{"formula": "monoclinic ordered YSc₀.₅Al₀.₅N₂", "sg": "P2/m, No. 10", "xc": "DFT (PBE)", "harmonic average of the effective mass of holes over crystal directions [m₀]": 0.347, "modulus of rigidity (Hill average) [GPa]": 106.1, "modulus of elasticity (Hill average) [GPa]": 264.8, "Poisson's ratio (Hill)": 0.248, "longitudinal sound velocity vl (polycrystalline) [km s⁻¹]": 7.875, "isotropic aggregate VS [km s⁻¹]": 4.558}
{"formula": "GeH", "sg": "P-3m1", "case": "sheet, 1 layer", "xc": "MS2", "CBM depth below vacuum [eV]": 3.32}
{"formula": "MnP-type NiGe", "xc": "SCAN", "N(E) within ~0.2 eV of EF [states/eV per atom]": 0.282}
{"formula": "orthorhombic CdCu₂La₂", "sg": "Cmmm, No. 65", "xc": "DFT (PBE)", "E_form [eV/atom]": -0.28}
{"formula": "orthorhombic ordered Cd₀.₅Zn₀.₅O", "sg": "Pmn2₁, No. 31", "case": "(010) facet, 12.2 Å thick", "xc": "DFT (LDA)", "remark": "doubtful: it includes the strain energy of another functional's geometry", "surface energy [J/m^2]": 2.35}
{"formula": "hexagonal GaS", "sg": "P6̄m2, No. 187", "xc": "r²SCAN+rVV10", "harmonic average of the effective mass of holes over crystal directions [m₀]": 0.415}
{"formula": "InHf₂C MAX phase", "case": "neutral indium vacancy (V(In)), supercell of 32 atoms", "xc": "DFT (r2SCAN)", "N(E) within ~0.4 eV of EF [states/eV per atom]": 0.350}
{"formula": "tetragonal FeLaSi", "sg": "P4/nmm, No. 129", "xc": "revPBE", "computed band-gap energy [eV]": 0.00}
{"formula": "face-centered cubic Cu", "case": "(001) facet, 7.2 Å thick", "xc": "DFT (PBE)", "N(E) within ~0.2 eV of EF [states/eV per atom]": 0.355}
{"formula": "trigonal Zn₂MgTe₃", "sg": "P3m1, No. 156", "case": "(112̄0) facet, 4.4 Å thick", "xc": "DFT (PBEsol)", "ionization potential (IP) [eV]": 5.57}
{"formula": "SnGe2S3Se3", "sg": "P31m", "xc": "PET-MAD-S 1.6+D3(BJ) (machine-learned potential)", "atomic volume [Å³/atom]": 22.3}
{"formula": "monoclinic Hf₃C₂N", "sg": "C2/m, No. 12", "case": "(100) facet, 13.7 Å thick", "xc": "DFT (PBEsol)", "surface energy [J/m^2]": 1.79}
{"formula": "WS2", "sg": "P63/mmc", "case": "sheet, 2 layers", "xc": "GLLB-SC", "computed minimum direct band gap [eV]": 2.404, "observed": "bulk WS2 (P63/mmc): smallest direct gap 1.98 eV (300 K, A exciton transition energy, exciton binding not added)"}
{"formula": "2H-NbS₂", "case": "ultrathin sheet, 1-layer-thick film", "xc": "PBE+D3(BJ)", "cleaving energy [J/m^2]": 0.53}
{"formula": "awaruite (FeNi₃)", "case": "neutral nickel vacancy (V(Ni)), Fe-rich environment, 32 atoms per supercell", "xc": "DFT (LDA)", "energy of formation [eV]": 1.85}
{"formula": "trigonal ordered W₀.₇₅Mo₀.₂₅S₀.₂₅Se₁.₇₅", "sg": "P3m1, No. 156", "case": "neutral sulfur antisite on the selenium site (S(Se)) (site 7 of 7), supercell of 36 atoms", "xc": "HSE06@PBE", "computed largest energy gap near the Fermi level [eV]": 1.201, "computed highest occupied to lowest unoccupied eigenvalue gap [eV]": 1.201}
{"formula": "FeAsS", "sg": "P21/c", "case": "(010) surface, 14.0 Å film", "xc": "DFT (r2SCAN)", "remark": "doubtful: it includes the strain energy of another functional's geometry", "surface energy [J/m^2]": 1.30}
{"formula": "trigonal ordered W₀.₅Mo₀.₅Se₁.₇₅Te₀.₂₅", "sg": "P3m1, No. 156", "case": "neutral tungsten vacancy (V(W)) (next to 6 Se), supercell of 36 atoms", "xc": "PBE+D3(BJ)", "mean outward NN displacement Δr around the defect [Å]": -0.011, "largest displacement of a host atom [Å]": 0.040}
{"formula": "rhombohedral PbCaTe₂", "sg": "R3̄m, No. 166", "case": "(112̄0) facet, 6.8 Å thick", "xc": "PBE0@PBE", "computed minimum direct band gap [eV]": 1.607}
{"formula": "CrGeTe2", "sg": "Pnnm", "case": "(100) surface, 13.6 Å film", "xc": "DFT (LDA)", "remark": "doubtful: it includes the strain energy of another functional's geometry", "surface energy [J/m^2]": 0.58}
{"formula": "CuInSe2", "sg": "P3m1", "xc": "PET-MAD-S 1.6 (machine-learned potential)", "modulus of rigidity (Hill average) [GPa]": 18.45, "modulus of elasticity (Hill average) [GPa]": 49.80, "elastic tensor component C11 [GPa]": 88.73, "elastic tensor component C12 [GPa]": 47.65, "elastic tensor component C13 [GPa]": 29.88, "elastic tensor component C33 [GPa]": 104.2, "observed": "CuInSe2 (I-42d): shear modulus 21.81 GPa (polycrystal, 295 K, from pulse-echo speeds of sound); CuInSe2 (chalcopyrite, I-42d): Young's modulus 68.8 GPa (ultrasound)"}
{"formula": "monoclinic In₂Al₂BP₅", "sg": "Cm, No. 8", "xc": "PET-OMat-S (machine-learned potential)", "E_form [eV/atom]": -0.28}
{"formula": "Sc", "sg": "Fm-3m", "case": "Hf substituting for Sc, 1 in 27", "xc": "r²SCAN+SOC", "substitution energy [eV]": 0.07}
{"formula": "YPtSb", "sg": "F-43m", "xc": "DFT (r2SCAN)", "E_form [eV/atom]": -1.37}
{"formula": "orthorhombic NiPtGe₂", "sg": "Pmn2₁, No. 31", "case": "(100) facet, 3.6 Å thick", "xc": "DFT (r2SCAN)", "mean nearest-neighbour distance [Å]": 2.462, "extent of the slab's atomic coordinates along the surface normal [Å]": 2.760, "min. internuclear distance [Å]": 2.462}
{"formula": "tetragonal ordered Hf₀.₅Zr₁.₅Au₃In₃", "sg": "I4̄2m, No. 121", "case": "tin replacing indium (Sn(In)) (next to 4 Au, 2 Hf, 4 In and 2 Zr), 16.7% Sn doping", "xc": "optB88-vdW", "N(E) within ~0.4 eV of EF [states/eV per atom]": 0.587}
{"formula": "YZrB4", "sg": "Immm", "xc": "DFT (r2SCAN)", "computed band-gap energy [eV]": 0.00}
{"formula": "zinc-blende MgSe", "case": "(110) facet, 4.2 Å thick", "xc": "PW91", "remark": "doubtful: it includes the strain energy of another functional's geometry", "surface energy [J/m^2]": 0.38}
{"formula": "monoclinic WGeSi", "sg": "C2/m, No. 12", "case": "(001) facet, 18.3 Å thick", "xc": "DFT (PBE)", "work function [eV]": 4.81}
{"formula": "WVO4", "sg": "Cmmm", "case": "(100) surface, 6.6 Å film", "xc": "DFT (PBEsol)", "remark": "not the ground state", "mean nearest-neighbour distance [Å]": 1.854, "extent of the slab's atomic coordinates along the surface normal [Å]": 6.270, "min. internuclear distance [Å]": 1.742}
{"formula": "trigonal MoTiS₂Se₂", "sg": "P3m1, No. 156", "case": "neutral fluorine at an interstitial site (Fᵢ), pure-element reservoirs, 24-atom supercell", "xc": "r²SCAN+D3(BJ)", "energy of formation [eV]": -2.51}
{"formula": "monoclinic PdPtTe₂S₂", "sg": "Pm, No. 6", "case": "chlorine replacing tellurium (Cl(Te)) (3-fold site), site fraction 1/8", "xc": "PET-OMat-S (machine-learned potential)", "remark": "doubtful: it includes the strain energy of another functional's geometry", "substitution energy [eV]": -0.19}